Computed values

hcp palladium [P63/mmc] by r2SCAN => mean atomic volume 15.0 Å³ per atom [expt.: Pd (Fm-3m): volume = 14.75 Å³/atom (diffraction)]
CrMoC2 [R-3m], -2% biaxial strain parallel to (0001) by rSCAN => mean atomic volume 9.4 Å³ per atom
LaMnAsBi [I4/mmm] by r2SCAN => net spin moment 0.00 Bohr magnetons per atom
YSc2AlN4 [R-3m] by MACE-MPA-0 (machine-learned potential) => mean atomic volume 11.6 Å³ per atom
Pb2GeSn [P-4m2] by MACE-MPA-0 (machine-learned potential) => elastic stiffness constant C44 8.98 GPa, isotropic Poisson ratio (VRH) 0.376, longitudinal acoustic velocity (polycrystalline average) 2.359 km/s, polycrystalline shear wave velocity 1.051 km/s, Debye temperature from elastic wave velocities 107.4 K
Pd2Ni2GeSi3 [Pm] by PBEsol => mean atomic volume 13.6 Å³ per atom
niobium arsenide [I41md] by optB88-vdW => elastic stiffness constant C44 69.80 GPa, isotropic Poisson ratio (VRH) 0.281, longitudinal acoustic velocity (polycrystalline average) 5.825 km/s, polycrystalline shear wave velocity 3.217 km/s, Debye temperature from elastic wave velocities 407.1 K [expt.: Debye temperature = 450 K (Weyl semimetal phase, single crystal, calorimetric, thermal relaxation calorimetry)]
delafossite CuGaO2 [R-3m] by HSE06 => theoretical VBM–CBM gap 2.44 eV [expt.: band gap = 2.55 eV (powder, optical absorption)]
Pb2LaNbO6 [Fm-3m] by SevenNet-l3i5 (machine-learned potential) => wavenumber of the lowest-lying optical phonon at the Brillouin zone centre (negative if imaginary) -206.9 1/cm
Cd2SbCl [R3m] by PBE+D3(BJ) => density of states N(E) averaged over approximately EF ± 0.2 eV 0.191 states/eV per atom, mean Fermi speed 3.660 10⁵ m/s, isotropic shear modulus μ (Hill approximation) 4.31 GPa, VRH Young's modulus 12.25 GPa, elastic stiffness constant C11 48.32 GPa, elastic stiffness constant C12 40.91 GPa
wurtzite MgO [P63mc], +1.5% shear strain between [11-20] and [1-100] by PBEsol => wavenumber of the lowest-lying optical phonon at the Brillouin zone centre (negative if imaginary) 189.8 1/cm, mean high-frequency relative permittivity 3.011, long-wavelength index of refraction (isotropic average) 1.735 [expt.: unstrained MgO (Fm-3m): refractive index = 1.74 (mean index); unstrained MgO (NaCl type, Fm-3m): electronic permittivity = 3]
SnGe3Se4 [Cmmm] by SCAN (remark: doubtful: it includes the strain energy of another functional's geometry) => E_f -0.20 eV/atom
Cu3Ni [Pm-3m] by PBEsol => isotropic Poisson ratio (VRH) 0.351, longitudinal acoustic velocity (polycrystalline average) 5.282 km/s, polycrystalline shear wave velocity 2.529 km/s, Debye temperature from elastic wave velocities 380.1 K
Sn3GeSi2N8 [Pm], +2% axial strain in the [001] direction by PBE => maximum distance from Ge to its first-shell neighbors 1.877 Å, average lateral strain -0.700 %
zinc manganite [Imma], (001) plane strained biaxially by +1%, remaining dimensions unchanged by PBE => mean distance to the closest neighbouring atom 1.968 Å, smallest first-neighbour distance of oxygen 1.921 Å, maximum distance from O to its first-shell neighbors 2.212 Å
zinc-blende CdS [F-43m], +2% uniaxial strain along [111] by PBE => total energy per atom referenced to zero strain 2.053 meV/atom, uniaxial stress (tension positive) 1.384 GPa
HfSnSi2O8 [P2] by SevenNet-l3i5 (machine-learned potential) => mean atomic volume 11.3 Å³ per atom
Mg3SSe2 [P3m1], -1% axial strain in the [11-20] direction by PBE => wavenumber of the lowest-lying optical phonon at the Brillouin zone centre (negative if imaginary) 48.40 1/cm, mean high-frequency relative permittivity 4.451
AlNbRu6 [P4/mmm], +3.6% biaxial strain parallel to (001) by r2SCAN => mean atomic volume 14.4 Å³ per atom
tetragonal tungsten(VI) oxide [P4/ncc] by PBE0 => theoretical Eg^dir 2.999 eV [expt.: WO3 (P21/c): smallest direct gap = 3.5 eV (direct optical gap, photoelectrochemical)]
Mg3Zn2O5 [R-3m], -3% axial strain in the [0001] direction by PBEsol => total energy per atom referenced to zero strain 7.577 meV/atom, uniaxial stress (tension positive) -8.423 GPa
Hf2W [Cmmm], uniaxial strain ∥ [010]: +2.4%, transverse dimensions constant by PBEsol (remark: doubtful) => total energy per atom referenced to zero strain 7.547 meV/atom
A15 V3As by LDA (VWN) => theoretical VBM–CBM gap 0.00 eV [expt.: band gap = 0 eV (A15, a metal, no gap)]
NaMgBO3 [C2/c], +1% uniaxial strain along [100] by CHGNet 0.3.0 (machine-learned potential) => mean atomic volume 10.4 Å³ per atom [expt.: unstrained NaMgBO3 (C2/c): volume = 10.02 Å³/atom (295 K, diffraction)]